First-principles data

formula; space group; case; method; remark; calculated band gap [eV]; measured
AgSc2Zn; #51; -; GGA-PBEsol; -; 0.0; -
LaTaN2O; Fmmm; -0.75% biaxial strain in the (001) plane; TASK; -; 1.4; unstrained LaTaN2O (perovskite): optical gap 2.0 eV (powder, from absorption onset wavelength, diffuse reflectance)
Br3C2N; #14; at p = 1.5 GPa; B3LYP+SOC; -; 4.3; -
Ca2Cu2O2S2Zn; #139; (100) in-plane biaxial strain of +3%, no out-of-plane cell relaxation; r²SCAN; -; 1.2; -
CsCl-type IrTi; -; at p = 12 GPa; AM05; -; 0.0; IrTi (phase not stated) at ambient pressure: band gap 0 eV (a metal, no gap)
Cs2TlAlCl6; Fm-3m; +1.5% biaxial strain in the (111) plane; r²SCAN; -; 4.4; -
HfN; #189; -3% biaxial strain parallel to (0001); GGA-PBEsol; -; 0.0; unstrained HfN (Fm-3m): band gap 0 eV (a metal, no gap)
Ag3Co3W2; #38; at p = 7.5 GPa; LDA; -; 0.0; -
Mo2NbW5; #65; -; r2SCAN+SOC; -; 0.0; -
Cd2P2Yb; #164; -; mBEEF; 4f levels left out; 1.5; -
Ge2H4O2SSe; #7; -; HISS; -; 3.6; -
C2H12In2N2; #14; -; rVV10; -; 3.8; -
Ge2U; #65; (100) in-plane biaxial strain of +4.5%, no out-of-plane cell relaxation; SOGGA11; -; 0.0; unstrained Ge2U (orthorhombic, Cmmm): band gap 0 eV (a metal, no gap)
In9Ir2Sr; #191; +2.4% biaxial strain parallel to (11-20); GGA-PBEsol; -; 0.0; -
CSiTiV; #164; -; HSE; -; 0.0; -
CaHfPb2O6; F-43m; -; HSE; -; 4.3; -
CaNPPb2; #123; -; BEEF-vdW; -; 0.0; -
Ag3Cd2CuGe2S2Te6; #1; -; r²SCAN; -; 0.2; -
AlNb3Ru4; #166; -; HSE; -; 0.0; -
CuF6Ti; #71; at the lattice parameters of CuZrF6; GGA-PBEsol; -; 0.0; -
Pd3V; #194; +1.5% biaxial strain parallel to (0001); PBEsol+DMFT; -; 0.0; -
Ir2NiSe4; #12; -1.6% strain applied along the [001] axis; EV93; -; 0.0; -
Cd2InSc3; #123; -; HSE; -; 0.0; -
Mg2Sc3MnS8; R-3m; -; HSE12; -; 0.0; -
Al4PtRu3; #47; -; r2SCAN-L; -; 0.0; -
CoGe; #194; -; MS2; -; 0.0; CoGe (P213): band gap 0 eV (metallic, no gap)
FeS2Se2W; #12; at the lattice parameters of SnWS2Se2; rVV10; -; 0.0; -
CrF6; #148; -; HSE; -; 3.4; -
CdO7Si2Sn; #5; -; QSGW; -; 6.5; -
Zr4Pt2NiPd; P1; P1 order with 56% unlike pairs; HSE; -; 0.0; -
Cl4GaHg; #2; +1.2% strain applied along the [100] axis; HSE06+D3; -; 4.0; -
S3Se3VW2; #8; -; rev-vdW-DF2; -; 0.0; -